DFT results

Compound & Space group & Case & measured & Theory & Remark & Result \\
\hline
HfGe$_2$SiO$_8$ & Pmmm & - & - & DFT-LDA & - & calculated min. direct gap 1.276 eV \\
SnGe$_2$S$_3$ & P3m1 & - & - & DFT (PBE) & - & conduction-band effective mass 0.20 m_e \\
GaAlAs$_2$ & Cm & (100) in-plane biaxial strain of +1.6%, no out-of-plane cell relaxation & - & DFT (PBEsol) & - & mean nearest-neighbor separation 2.485 Å; shortest Al–neighbor distance in the first coordination shell 2.482 Å; longest Al–neighbour distance in the first coordination sphere 2.488 Å \\
zinc blende BaS & - & - & - & PET-OMAD-S (machine-learned potential) & - & ΔE relative to the B1 phase 283.3 meV/atom \\
BaMgTi$_2$O$_6$ & R3m & - & - & SevenNet-l3i5+D3(BJ) (machine-learned potential) & - & V/N 12.6 Å³/atom \\
face-centered cubic Au & - & - & shear modulus = 27 GPa (approximate value), Young's modulus = 80 GPa (fcc, 293 K), C11 = 192.5 GPa (single crystal, 300 K), C12 = 157 GPa (single crystal, 298 K, adiabatic) & revPBE & - & DOS near E$_F$ (about ±0.2 eV) 0.289 states/eV per atom; Fermi velocity averaged over the Fermi surface 13.56 10⁵ m/s; shear modulus (VRH average) 22.31 GPa; Hill Young's modulus E$_H$ 63.23 GPa; elastic modulus C$_{11}$ 140.8 GPa; elastic modulus C$_{12}$ 119.6 GPa \\
CdIn$_2$GeO$_4$ & P-3m1 & - & - & PBE+D3(BJ) & - & V/N 15.4 Å³/atom \\
4H-SiC & P6$_3$mc & - & SiC (R3m): volume = 10.33 Å³/atom (diffraction) & DFT (PBEsol) & - & V/N 10.4 Å³/atom \\
CsCl-type CoSi & Pm-3m & - & CoSi (B20 cubic, P213): highest zone-centre phonon = 423.4 cm⁻¹ (single crystal, 40 K, inelastic neutron scattering) & DFT (PBEsol) & without LO-TO splitting & top zone-centre optical mode 283 1/cm \\
TaV$_2$N$_3$ & Cm & - & - & DFT (r2SCAN) & - & DOS near E$_F$ (about ±0.2 eV) 0.093 states/eV per atom \\
CdInAlO$_4$ & R3m & - & - & DFT (PBEsol) & - & conduction-band effective mass 0.21 m_e \\
B$_6$P & R-3m & +2% (10-10) biaxial strain & unstrained B6P (R-3m): refractive index = 2.8 (at 589 nm, in the basal plane, 300 K) & DFT (PBEsol) & - & lowest Γ-point phonon frequency excluding acoustic modes (imaginary reported as negative) 322.5 1/cm; one-third of the trace of the high-frequency dielectric tensor 7.645; long-wavelength refractive index n$_∞$ averaged over polarisation directions 2.765 \\
Mg2CuZnO4 & P4/mmm & on the lattice of Mg2CdZnO4 & - & DFT (PBEsol) & - & magnetization M 0.00 Bohr magnetons per atom \\
corundum (Al$_2$O$_3$) & - & - & band gap = 8.8 eV (α, direct) & hybrid DFT (HSE06) & - & calculated E$_{gap}$ 7.68 eV \\
full-Heusler VFe$_2$Al & - & [001] axis strained uniaxially by -3% & - & DFT-LDA & doubtful & DOS near E$_F$ (about ±0.2 eV) 0.118 states/eV per atom \\
2H-WSe$_2$ & - & -0.5% (0001) biaxial strain & unstrained WSe2 (P63/mmc): static permittivity = 16 (in the basal plane) & DFT-LDA & - & static dielectric constant κ 13.1 \\